As measured, unstrained VB2 (P6/mmm) has a volume of 7.82 Å³/atom (diffraction). With DFT (r2SCAN), we obtain for AlB2-type vanadium diboride (-0.75% uniaxial strain along [11-20]) a volume of 7.7 Å³ per atom.

In the lab, CaSb2Zn2 (P-3m1) at ambient pressure shows a volume of 25.50 Å³/atom (diffraction). Calculations on CaSb₂Zn₂ [No. 164] (at 1.5 GPa) with SevenNet-0 (machine-learned potential) yield a volume of 25.5 Å³ per atom.

Calculations on zinc-blende beryllium selenide with PBE+D3 yield a volume of 17.0 Å³ per atom.

Calculations on Ta3TiC4 [Cmmm] with DFT-PBEsol yield a volume of 10.7 Å³ per atom.

Measurements on unstrained AuGeSc (P63mc) find a volume of 18.34 Å³/atom (diffraction). Calculations on AuGeSc [No. 186] (-4.5% biaxial strain in the (0001) plane) with PET-OMat-S (machine-learned potential) yield a volume of 18.1 Å³ per atom.

Experiment gives La2O3 (Ia-3) a volume of 18.62 Å³/atom (diffraction). Calculations on hexagonal lanthanum sesquioxide [No. 164] with DFT-PBEsol yield a volume of 15.9 Å³ per atom.

Calculations on B3 beryllium monosulfide with PET-OMAD-S (machine-learned potential) yield a volume of 14.2 Å³ per atom.

Measurements on TaB2 (P6/mmm) find a volume of 8.90 Å³/atom (diffraction). Calculations on AlB2-type tantalum diboride [No. 191] with DFT-PBEsol yield a volume of 9.1 Å³ per atom.

As measured, GaP (F-43m) at ambient pressure has a volume of 20.24 Å³/atom (diffraction). Calculations on GaP (gallium monophosphide) (at 2 GPa) with DFT (LDA) yield a volume of 19.7 Å³ per atom.

Measurements on unstrained GaAs (F-43m) find a volume of 22.59 Å³/atom (diffraction). With DFT (LDA), we obtain for GaAs (gallium monoarsenide) (+2.4% uniaxial strain along [110]) a volume of 22.4 Å³ per atom.

With DFT-PBEsol, we obtain for HfMoN2 [P-6m2] a volume of 10.7 Å³ per atom.

With DFT-PBE, we obtain for zinc-blende aluminum monophosphide a volume of 20.9 Å³ per atom.

Calculations on ordered Cd₀.₅Zn₀.₅Te [No. 160] with DFT-PBEsol yield a volume of 31.0 Å³ per atom.

As measured, InNaSe2 (R-3m) has a volume of 23.79 Å³/atom (diffraction). Calculations on InNaSe₂ [No. 166] with PBE+D3 yield a volume of 23.9 Å³ per atom.

When Li (Fm-3m) is measured, the volume is 21.35 Å³/atom (diffraction). With MACE-MPA-0 (machine-learned potential), we obtain for fcc elemental lithium a volume of 20.0 Å³ per atom.

Experimentally, Os (P63/mmc) at ambient pressure has a volume of 13.99 Å³/atom (diffraction). Calculations on hexagonal close-packed osmium (at 1.5 GPa) with DFT (r2SCAN) yield a volume of 14.0 Å³ per atom.

Experimentally, unstrained LiI (Fm-3m) has a volume of 27.00 Å³/atom (diffraction). Calculations on rock-salt lithium iodide (+1% uniaxial strain along [001]) with PBE+SOC yield a volume of 27.5 Å³ per atom.

With PBEsol+D3, we obtain for LiMgAs [F-43m] a volume of 19.2 Å³ per atom.

Calculations on BiHgMg [No. 129] with SevenNet-0 (machine-learned potential) yield a volume of 26.6 Å³ per atom.

When TlInS2 (P63/mmc) is measured, the volume is 23.63 Å³/atom (diffraction). With PET-OMat-S (machine-learned potential), we obtain for TlInS₂ (thallium indium sulfide) [No. 140] a volume of 27.1 Å³ per atom.

Measurements on InI (Cmcm) at ambient pressure find a volume of 37.20 Å³/atom (diffraction). Calculations on InI [Cmcm] (at 1 GPa) with PET-OMAD-S (machine-learned potential) yield a volume of 32.9 Å³ per atom.

Calculations on CNTi₂ [No. 187] with optB88-vdW yield a volume of 11.6 Å³ per atom.

When MoP (P-6m2) is measured, the volume is 14.35 Å³/atom (diffraction). With MACE-MPA-0 (machine-learned potential), we obtain for MoP [P-6m2] a volume of 14.2 Å³ per atom.

With PET-MAD-S 1.6 (machine-learned potential), we obtain for KNa₂Sb [No. 225] (at 6 GPa) a volume of 23.5 Å³ per atom.